Calculated properties

Q: What does HSE give for hexagonal HgTaS2 in P-6m2?
A: The volume is 23.0 Å³/atom.

Task: estimate the r²SCAN result for rhombohedral La4Ti3O12 in R-3.
Answer: volume 12.3 Å³/atom
Experimentally, it has a volume of 12.33 Å³/atom (diffraction).

Task: estimate the HSE result for orthorhombic ZnAlSbSe in Pmn21.
Answer: volume 26.2 Å³/atom

Q: What does r²SCAN give for orthorhombic ThBi in Cmcm?
A: The volume is 33.1 Å³/atom.

Task: estimate the r²SCAN result for monoclinic Na5Ir2(HF2)F10 in C2.
Answer: volume 13.0 Å³/atom

Task: estimate the r²SCAN result for trigonal NaSc2CF2 in P-3m1.
Answer: volume 12.9 Å³/atom

Q: What does GGA-PBEsol give for Ba2NbO2F4 in I4/mmm?
A: The volume is 14.7 Å³/atom.

Q: What does GGA-PBEsol give for Rh2O3(II)-type Al2O3?
A: The volume is 8.4 Å³/atom.
In the lab, Al2O3 (R-3c) shows a volume of 8.47 Å³/atom (diffraction).

Q: What does r²SCAN give for orthorhombic Rh2Sn in Pnma?
A: The volume is 15.7 Å³/atom.
As measured, it has a volume of 15.94 Å³/atom (diffraction).

Task: estimate the r²SCAN result for CuPtPS2 in Cmc21.
Answer: volume 16.6 Å³/atom

Task: estimate the r2SCAN+rVV10 result for orthorhombic Na2Te2 in Pbam.
Answer: volume 28.2 Å³/atom

Q: What does r2SCAN+rVV10 give for monoclinic ThTe2Br2 in C2/m?
A: The volume is 35.3 Å³/atom.

Task: estimate the GGA-PBEsol result for hexagonal LiMgGa in P-62m.
Answer: volume 17.5 Å³/atom

Task: estimate the r2SCAN+rVV10 result for orthorhombic RbSnF3 in Pnma.
Answer: volume 19.8 Å³/atom
Experiment gives RbSnF3 (P21/c) a volume of 20.64 Å³/atom (296 K, diffraction).

Task: estimate the r2SCAN+rVV10 result for orthorhombic Rb2PdSe2 in Immm.
Answer: volume 28.8 Å³/atom

Task: estimate the r²SCAN result for orthorhombic Na3Ca2TaO6 in Fddd.
Answer: volume 12.7 Å³/atom
Experiment gives Na3Ca2TaO6 (Fddd) a volume of 12.81 Å³/atom (298 K, diffraction).

Task: estimate the r2SCAN+rVV10 result for tetragonal Li2HgGeTe4 in I-42m.
Answer: volume 27.7 Å³/atom

Q: What does r²SCAN give for tetragonal BiTh3O2N2 in P-4m2?
A: The volume is 20.1 Å³/atom.

Q: What does r²SCAN give for monoclinic La2Si2O7 in C2/m?
A: The volume is 14.7 Å³/atom.
Experiment gives La2Si2O7 (P-1) a volume of 13.17 Å³/atom (diffraction).

Task: estimate the r²SCAN result for tetragonal Ti5Tc2Zn in P4/mmm.
Answer: volume 15.6 Å³/atom

Task: estimate the r²SCAN result for cubic InO in Fm-3m.
Answer: volume 16.1 Å³/atom

Q: What does r2SCAN+rVV10 give for hexagonal YMgTl in P-62m?
A: The volume is 25.0 Å³/atom.
In experiments on it, the volume is 24.92 Å³/atom (diffraction).

Task: estimate the r2SCAN+rVV10 result for rhombohedral AlSiSe in R-3m.
Answer: volume 23.4 Å³/atom

Q: What does r2SCAN+rVV10 give for rhombohedral Na2Sn2I3Br3 in R3?
A: The volume is 35.5 Å³/atom.